Simulation summary

At the HSE06@PBE level, a two-dimensional crystal of InS (space group R3m) (layer number N = 1) shows an ionization energy of 6.93 eV. At the DFT-LDA level, the (11-20) surface of GaScN2 (space group R3m) (6.6 Å film) shows an ionization energy of 4.38 eV. According to vdW-DF-cx, a two-dimensional crystal of MgIn₂Se₄ (space group R3̄m) (layer number N = 1) has an ionization energy of 5.25 eV. At the WC level, the (11-20) surface of Mg2Zn3S5 (space group R3m) (5.8 Å film) shows an EA of 3.01 eV. Measurements on Mg0.25Zn0.75O (alloy, wurtzite, P63mc) find a band gap of 3.8 eV (film, 300 K, optical absorption). At the HSE06@PBE level, a P atom occupying an O lattice site (next to 1 Mg and 3 Zn) in ordered Mg₀.₂₅Zn₀.₇₅O (space group Pmm2) (1 out of 16) (remark: doubtful) shows a computed largest Eg near the Fermi energy of 1.046 eV. At the RPBE level, a Si atom occupying a P lattice site in ordered NbAs₀.₅P₀.₅ (space group Imm2) (Si doping level: 20%) (remark: doubtful) shows a density of states within about 0.4 eV of the Fermi energy of 0.342 states/eV per atom. As measured, BN (cubic, F-43m) has an electron affinity of -0.3 eV. At the rVV10 level, a sheet of BN (space group P-6m2) (4 layers) (remark: doubtful) shows an EA of 1.61 eV. At the GGA-PBEsol level, the (001) facet of ordered Hf₀.₅Zr₀.₅O₂ (space group P2₁) (10.6 Å thick) shows an ionization energy of 4.11 eV.